DFT results

According to PBE, O6Si2Ti (C2, #5) (at 10 gigapascals) has a longest center-to-vertex distance in the O coordination polyhedron of 1.807 Å and a volume change of -23.11 %.
At the PBE+D3 level, a sheet of In2SeS (remark: doubtful) shows an ionization energy of 6.25 eV.
At the HSE06@PBE level, AgCl5Na4 (Immm, #71) shows a computed band gap of 4.17 eV.
According to MACE-MPA-0 (machine-learned potential), YGa2 (P6/mmm) (+1.5% uniaxial strain along [0001]) has a volume per atom of 21.3 Å3/atom. Experimentally, unstrained YGa2 (P6/mmm) has a volume of 21.10 Å³/atom (diffraction).
According to PBEsol, NaO2STa (P4/mmm, #123) has a wavenumber of the lowest-lying optical phonon at the Brillouin zone centre (negative if imaginary) of -133.5 1/cm.
At the r2SCAN level, GaIn2P3 (I-4m2, #119) shows a computed Eg (direct) of 1.290 eV.
At the optB86b-vdW level, C4Ge2Pb5Sn (P3m1, #156) shows an average DOS within approximately ±0.4 eV of the Fermi level of 0.279 states/eV per atom.
According to LDA, δ-H2Ti (Fm-3m, #225) has a volume per atom of 6.8 Å3/atom. Experimentally, H2Ti (Fm-3m) has a volume of 7.25 Å³/atom (diffraction).
At the rigid-ion Morse (force field) level, Ba2ZrTiO6 (P4/mmm) (+3% uniaxial strain along [110], other dimensions held) shows a ΔE vs. the undeformed cell of 9.518 meV per atom and a uniaxial stress σ (positive in tension) of 6.944 GPa.
According to rigid-ion Morse (force field), ordered Ba0.8Ca0.2SnO3 (P4/mmm, #123) has a wavenumber of the lowest-lying optical phonon at the Brillouin zone centre (negative if imaginary) of -51.96 1/cm.
At the PBE+D3(BJ) level, HfSn3S2Se6 (P3m1) (+0.8% biaxial strain in the (0001) plane) shows a volume per atom of 24.8 Å3/atom.
At the PBEsol level, Te (Pm-3m, #221) shows a DOS at EF of 0.537 states/eV per atom and a ⟨vF⟩ of 16.27 10⁵ m/s.